lonsdaleite (C) in P6₃/mmc by GGA-PBEsol → lattice parameter along the a axis 2.501 Å, c-axis length 4.164 Å, D_calc 3.537 g/cm3, ⟨d_NN⟩ 1.536 Å, shortest distance between non-H atoms 1.536 Å [expt.: a = 2.518, c = 4.178 Å (polycrystal, XRD); C (lonsdaleite (hexagonal diamond), P63/mmc): density = 3.51 g/cm³ (calculated density)]
In2GaAlSb4 in Pmm2, Zn substituting for Ga, 1 in 4 by GGA-PBEsol → lattice parameter along the a axis 4.444 Å, b 8.927 Å, c-axis length 6.351 Å, ⟨d⟩ from the doped site to its 4 NNs 2.630 Å, per-atom volume change ΔV/V_0 -0.427 %
Mo3WS4Se4 in R3m by r2SCAN+D3(BJ) → lattice parameter along the a axis 6.475 Å, c-axis length 18.90 Å, D_calc 6.650 g/cm3, ⟨d_NN⟩ 2.443 Å, average spacing between adjacent layers 6.299 Å
LiZrTa in P6₃/mmc by GGA-PBE → lattice parameter along the a axis 4.758 Å, c-axis length 5.560 Å, D_calc 8.505 g/cm3, ⟨d_NN⟩ 2.758 Å, shortest interatomic distance d_min 2.747 Å
SiO₂ in P6₃22 by GGA-PBE → lattice parameter along the a axis 5.099 Å, c-axis length 8.680 Å, D_calc 2.042 g/cm3, ⟨d_NN⟩ 1.630 Å, mean Si–neighbor distance (4 nearest neighbors) 1.632 Å [expt.: a = 5.01 Å (β-tridymite (intermediate)); SiO2 (hexagonal quartz-like): density = 2.65 g/cm³]
CuHf2Sb3 in P-4m2 by GGA-PBE → lattice parameter along the a axis 3.920 Å, c-axis length 8.575 Å [expt.: a = 3.922, c = 8.595 Å (diffraction)]
Al4Sb3As in P-43m, Ge substituting for Sb, 1 in 12 by GGA-PBEsol → lattice parameter along the a axis 6.019 Å, ⟨d⟩ from the doped site to its 4 NNs 2.462 Å, per-atom volume change ΔV/V_0 -1.388 %
monoclinic NaNiO₂, nitrogen dopant on an oxygen site, 5.56% N substitution by GGA-PBEsol → lattice parameter along the a axis 5.292 Å, b 2.843 Å, c-axis length 5.516 Å, ⟨d⟩ from the doped site to its 2 NNs 1.847 Å, per-atom volume change ΔV/V_0 -0.399 %
SrCaW₂O₈ in I4̄ by GGA-PBE → lattice parameter along the a axis 5.411 Å, c-axis length 11.83 Å
orthorhombic IrSi, aluminum dopant on a silicon site, 1 in every 16 substituted by GGA-PBE → lattice parameter along the a axis 5.620 Å, b 3.206 Å, c-axis length 6.388 Å, ⟨d⟩ from the doped site to its 8 NNs 2.599 Å, per-atom volume change ΔV/V_0 -0.158 %
MnFePdNi in P4mm by GGA-PBEsol → lattice parameter along the a axis 2.670 Å, c-axis length 7.002 Å, D_calc 9.177 g/cm3, ⟨d_NN⟩ 2.522 Å, shortest interatomic distance d_min 2.471 Å
LaIrGe in I4₁md, cadmium dopant on an iridium site, 1 in every 10 substituted by r2SCAN meta-GGA → lattice parameter along the a axis 4.360 Å, c-axis length 14.51 Å, ⟨d⟩ from the doped site to its 3 NNs 2.607 Å, per-atom volume change ΔV/V_0 1.208 %
Co₂Ni₃Si₁₀ in Immm by r2SCAN meta-GGA → lattice parameter along the a axis 3.770 Å, b 5.339 Å, c-axis length 18.86 Å, D_calc 5.027 g/cm3, ⟨d_NN⟩ 2.297 Å, mean Co–neighbor distance (8 nearest neighbors) 2.297 Å
LaYSc2O6 in Cm by GGA-PBEsol → lattice parameter along the a axis 13.39 Å, b 3.464 Å, c-axis length 6.356 Å, D_calc 5.271 g/cm3, ⟨d_NN⟩ 2.094 Å, conventional-cell β 117.9 degrees
rutile-type ZrO₂ in P4₂/mnm, nitrogen dopant on an oxygen site, 1 in every 16 substituted by GGA-PBEsol → lattice parameter along the a axis 4.870 Å, c-axis length 3.249 Å, ⟨d⟩ from the doped site to its 3 NNs 2.151 Å, per-atom volume change ΔV/V_0 0.853 %
SnGeS2 in Cm by DFT-LDA → lattice parameter along the a axis 6.730 Å, b 3.864 Å, c-axis length 6.745 Å, D_calc 5.123 g/cm3, ⟨d_NN⟩ 2.640 Å, conventional-cell β 109.2 degrees
fcc Ti, substitutional scandium dopant, 1 in every 27 substituted by GGA-PBE → lattice parameter along the a axis 4.126 Å, ⟨d⟩ from the doped site to its 12 NNs 2.969 Å, per-atom volume change ΔV/V_0 1.242 %
Hf2GeSiO8 in I-4, Bi substituting for Hf (site 2 of 2), 1 in 4 by GGA-PBEsol → lattice parameter along the a axis 4.820 Å, c-axis length 10.62 Å, ⟨d⟩ from the doped site to its 8 NNs 2.304 Å, per-atom volume change ΔV/V_0 3.886 %
HfZrTi2N4 in Pmmm, W substituting for Zr, 1 in 4 by GGA-PBEsol → lattice parameter along the a axis 3.093 Å, b 4.360 Å, c-axis length 6.195 Å, ⟨d⟩ from the doped site to its 6 NNs 2.172 Å, per-atom volume change ΔV/V_0 -1.372 %
Mo₄S₂Se₅Te in P3m1, chlorine dopant on a selenium site (site 4 of 5), 6.67% Cl substitution by PBE+D3(BJ) → lattice parameter along the a axis 3.265 Å, c-axis length 25.26 Å, ⟨d⟩ from the doped site to its 3 NNs 2.502 Å, per-atom volume change ΔV/V_0 -0.403 %
Co3Ni4Cu3 in P3m1, Pd substituting for Ni (site 3 of 4), 8.33% Pd by GGA-PBEsol → lattice parameter along the a axis 2.480 Å, c-axis length 20.31 Å, ⟨d⟩ from the doped site to its 12 NNs 2.511 Å, per-atom volume change ΔV/V_0 1.501 %
hexagonal Lu₂O₃ by GGA-PBEsol → lattice parameter along the a axis 3.560 Å, c-axis length 5.716 Å, D_calc 10.53 g/cm3, ⟨d_NN⟩ 2.213 Å, shortest interatomic distance d_min 2.141 Å [expt.: Lu2O3 (bixbyite, Ia-3): density = 9.426 g/cm³]
Bi₂Se₃ in Pnma, chromium dopant on a bismuth site (site 1 of 2), 12.5% Cr substitution by PBE+D3(BJ) → lattice parameter along the a axis 11.62 Å, b 4.013 Å, c-axis length 11.48 Å, ⟨d⟩ from the doped site to its 7 NNs 2.859 Å, per-atom volume change ΔV/V_0 -2.493 %
BAl₃As₄ in Amm2, germanium dopant on a boron site, 1 in every 4 substituted by GGA-PBEsol → lattice parameter along the a axis 3.918 Å, b 7.813 Å, c-axis length 11.06 Å, ⟨d⟩ from the doped site to its 4 NNs 2.578 Å, per-atom volume change ΔV/V_0 3.146 %